| Crystal | Symmetry | Case | Theory | Remark | Result | experimental value |
|---|---|---|---|---|---|---|
| PbMgSSe | Pmm2 | - | PBE | - | wavenumber of the lowest-lying optical phonon at the Brillouin zone centre (negative if imaginary) 67.41 cm-1 | - |
| Sc2InGaO6 | Cm | +2.4% biaxial strain in the (001) plane, other dimensions held | SevenNet-0+D3(BJ) (machine-learned potential) | - | E_strain 13.18 meV/atom; mean in-plane stress (negative in compression) 6.696 GPa | - |
| LuLaTl₂S₄ | C2/m | - | PBE | - | crystal density 6.379 g/cm³; ⟨dNN⟩ 2.836 Å; lattice parameter a 15.26 Å; b-axis lattice constant 4.106 Å; lattice parameter c 7.169 Å; β (conventional cell) 99.41 degrees | - |
| NbTaNa₂O₆ | Fm3̄m | - | LAK | - | CBM effective mass 0.45 mₑ | - |
| ordered Ge₀.₅Si₀.₅P | Cm | +4.5% biaxial strain in the (010) plane, other dimensions held | PBEsol | - | ⟨dNN⟩ 2.399 Å; d_min(Si–first shell) 2.367 Å; longest center-to-vertex distance in the Si coordination polyhedron 2.481 Å | - |
| NiAs-type CrSb | - | spins alternating (0001) planes | SCAN | doubtful | DOS near EF (about ±0.4 eV) 0.285 states/eV per atom | - |
| PtSSe | - | sheet, +2% biaxial strain in its plane | PBEsol | - | computed lowest direct bandgap 1.460 eV | - |
| GeCSi₂O₈ | P3 | at 5 GPa | PBE | - | directional harmonic mean hole mass ⟨1/mh*⟩⁻¹ 1.910 mₑ | - |
| Sn₂NiNb₂ | Cmce | - | PBE | - | formation energy per atom -0.07 eV atom⁻¹ | - |
| PdTi₂TaSi₄ | Pmmm | - | PBE | - | formation energy per atom -0.39 eV atom⁻¹ | - |
| AlGa₅N₆ | P31m | - | PBE | - | cell volume per atom 11.6 Å3/atom | - |
| AgCuSnSe3 | Cm | +1.5% uniaxial strain along [100] | PBE+D3 | - | E_strain 1.063 meV/atom; stress along the uniaxial loading direction (positive for tension) 0.910 GPa | - |
| Ni₃PtGe₄ | Cmmm | at 4 GPa | PBEsol | - | cell volume per atom 13.0 Å3/atom | - |
| SnCdO₂ | P4mm | - | HSEsol | - | computed E_gap 1.16 eV | - |
| Ni₃Co | R3̄m | +1.5% biaxial strain in the (0001) plane | LDA | - | DOS near EF (about ±0.2 eV) 1.281 states/eV per atom; average band velocity magnitude at EF 2.786 10⁵ m/s; spin polarization P close to the Fermi level -72.11 %; largest single-site spin moment (m_max) 1.553 μB; E_strain 7.331 meV/atom; mean in-plane stress (negative in compression) 7.625 GPa | unstrained Ni3Co (alloy, Fm-3m): ordered moment = 1.9 μB (for Co, neutron diffuse scattering) |
| Sr2CrHfO6 | Fm-3m | - | r²SCAN+rVV10 | - | magnetic moment per atom 0.20 μ_B/atom | - |
| ordered Ge₀.₅Si₂.₅N₄ | I4̄ | +1.5% biaxial strain in the (100) plane | PBEsol | - | E_strain 4.744 meV/atom; mean in-plane stress (negative in compression) 5.143 GPa | - |
| NiIrGeSi | Pmc2₁ | - | PBEsol | - | DOS near EF (about ±0.2 eV) 0.341 states/eV per atom | - |
| InKCs₂I₆ | Fm3̄m | -1.2% biaxial strain in the (001) plane | HSE06@PBE | - | computed lowest direct bandgap 2.144 eV | - |
| NbS₂ | - | sheet | PBE | - | vacuum work function 6.05 eV | - |
| V₃NaO₈ | P2₁/m | - | r2SCAN | - | largest single-site spin moment (m_max) 0.000 μB | - |
| Cd₂SnSe₂Te | P3m1 | at 6 GPa | PBEsol | - | lattice parameter a 4.046 Å; lattice parameter c 9.786 Å; crystal density 7.529 g/cm³; ⟨dNN⟩ 2.811 Å; d_min(Se–first shell) 2.765 Å; longest center-to-vertex distance in the Se coordination polyhedron 2.872 Å | - |
| AlNi₂As | Pmc2₁ | - | PBE | - | longest center-to-vertex distance in the Al coordination polyhedron 2.541 Å | - |
| GaZnTi₄C₂ | P6̄m2 | - | PBE | - | cell volume per atom 13.9 Å3/atom | - |